Computed values

DFT (r2SCAN) predicts that anatase (TiO₂) ((100)-plane biaxial strain: -3%, cell clamped out of plane) has a lowest optical-branch frequency at the BZ center (negative for an imaginary mode) of 118.1 1/cm.
GW (G0W0@LDA) gives rutile MgF2 in P42/mnm a theoretical minimum vertical band gap of 11.77 eV. In experiments on it, the band gap is 12.4 eV (reflectance).
PET-OMat-S (machine-learned potential) predicts that Lu3Pt2CoBi3 in Imm2 has a polycrystalline shear modulus in the Voigt-Reuss-Hill approximation of 48.63 GPa and an E_VRH of 123.0 GPa.
DFT (r2SCAN) predicts that MoReS4 in P-6m2 (remark: doubtful: it includes the strain energy of another functional's geometry) has a ΔEf of -0.66 eV/atom.
DFT (PBE) predicts that TaNb₂CN₂ in No. 156 ((0001) biaxial strain, ε = +1%) has a density of states within about 0.2 eV of the Fermi energy of 0.406 states/eV per atom.
DFT (PBE) gives AuGaGeSe₄ in No. 82 (remark: without LO-TO splitting) a highest Γ-point phonon frequency of 257 1/cm.
PET-MAD-S 1.6 (machine-learned potential) gives HfTiNb₂N₄ in No. 25 a mean atomic volume of 10.7 Å³/atom.
DFT (PBE) gives FeNi₃B₃ in No. 9 ((001) biaxial strain, ε = +0.8%) a theoretical band gap of 0.00 eV.
DFT (PBE) gives Mg4CoPt4Sn6 in R3m a largest atomic spin magnetic moment of 0.010 μ_B.
hybrid DFT (HSE06) gives a free-standing 2D crystal of GeBiSbSe₄ a theoretical minimum vertical band gap of 1.416 eV.
PET-OMat-S (machine-learned potential) gives TiNb₂N₃ in No. 123 (remark: without LO-TO splitting) a highest Γ-point phonon frequency of 569 1/cm.
rev-vdW-DF2 predicts that CaZnBr4 in P2/m has a hole effective mass mh* harmonically averaged over directions of 0.898 m₀.
DFT (PBE) predicts that CuInSn₂P₄ in No. 82 (remark: without LO-TO splitting) has a highest Γ-point phonon frequency of 328 1/cm.
SCAN gives GeSi3O8 in Pmmm (-0.5% uniaxial strain along [001]) an electron effective mass of 0.44 m₀.
PET-MAD-S 1.6 (machine-learned potential) predicts that AsAlNSb in No. 160 (remark: without LO-TO splitting) has a highest Γ-point phonon frequency of 698 1/cm.
DFT (LDA) gives AuGa in No. 65 a theoretical band gap of 0.00 eV. Experiment gives AuGa (B31, Pnma) a band gap of 0 eV (a metal, no gap).